Computed values

formula, symmetry, case, method, remark, computed lowest direct bandgap [eV], experiment
Zn3InScO6, No. 160, -, LDA, -, 1.564, -
cuprite Cu2O, -, -, HSEsol, -, 2.076, "band gap = 2.17 eV (cubic, 298 K)"
brookite TiO2, -, ε_biax = -4.5% in the (001) plane, HSEsol, -, 3.694, "unstrained TiO2 (brookite, Pbca): band gap = 3.0 eV"
cubic perovskite PbSnO3, No. 221, -, HSE06, -, 3.748, "PbSnO3 (Fd-3m): band gap = 2.8 eV (powder, UV-vis diffuse reflectance)"
PbSeO3, No. 11, -, HSEsol, -, 3.959, band gap = 3.17 eV
WTeMo2O12, No. 75, "ε_biax = -2.25% in the (100) plane, all other strains zero", B3LYP, -, 2.357, -
PbCd2SeTe2, No. 44, pressure: 2 GPa, HSE06@PBE, -, 1.666, -
Cd3Zn3S5Te, No. 156, -, HSE06, -, 0.452, -
Al4PN3, No. 215, -, B3LYP, "doubtful: the step to a band edge, which was taken from another method's bands, may not hold here", 1.264, -
rutile SnO2, No. 136, -, GW (G0W0@PBE), -, 2.010, band gap = 3.7 eV (n-type)
In2Ga2Se3Te, No. 156, -, RPBE+D3, -, 0.346, -
2H-SnS2, No. 164, +1% uniaxial strain parallel to [1-100], GW (G0W0@PBE), -, 2.469, "unstrained SnS2 (CdI2 type (C6), P-3m1): smallest direct gap = 2.88 eV (direct transition, optical absorption)"
MgO, -, ε_biax = +1.6% in the (001) plane, GW (G0W0@PBE), -, 6.920, "unstrained MgO (rock-salt, Fm-3m): band gap = 7.8 eV (approximate)"
Cs4BiTaBr12, No. 164, -, PBEsol, -, 0.961, -
NaAlO2, No. 227, -, LDA, -, 1.308, -
WZ InP, -, -, HSE03, -, 1.107, "InP (P63mc): band gap = 1.42 eV (nanostructure, 300 K, photoluminescence)"
GaAl2As3, I-4m2, "+2% uniaxial strain along [001], other dimensions held", HSE06@PBE, -, 1.913, -
CsCl-type RbBr, No. 221, -, PBE0, -, 5.888, RbBr (Fm-3m): band gap = 7.2 eV
HgCl, No. 139, keeping the HgBr lattice, r2SCAN+D3(BJ), -, 3.333, -
3R-MoSSe, R3m, -, HSE06@PBE, -, 2.209, -
Ba4Zr3HfO12, No. 123, -, PBE0, -, 5.726, -
GaSe, -, "2D sheet, uniaxial strain of +3% in the sheet plane, transverse to the shortest primitive vector, no Poisson relaxation", HSE06@PBE, -, 2.310, -
MgSc2O4, No. 139, -, r2SCAN, -, 3.499, -
SrCaTi2O6, No. 121, ε_biax = +1.6% in the (001) plane, WC, -, 2.136, -
Ba2ZrTiO6, Fm-3m, -, PBE, -, 2.327, -
orthorhombic KNbO3, -, -, GW (G0W0@LDA), -, 4.257, -
ZrSSe, No. 156, -, HSE06, -, 2.030, -
wurtzite BAs, P63mc, -, HSE06@PBE, -, 2.866, "BAs (F-43m): smallest direct gap = 4.12 eV (298 K, ellipsometry)"
TlAg3Se2, No. 12, -, LAK, -, 0.994, -
GeSiN2O, No. 4, ε_biax = +2% in the (100) plane, PBE0@PBE, -, 5.618, -
NaAlH4, No. 88, "ε_biax = -4.5% in the (001) plane, all other strains zero", GW (G0W0@PBE), -, 6.922, -
Na2TaNbO6, No. 146, -, GW (G0W0@PBE), -, 3.985, -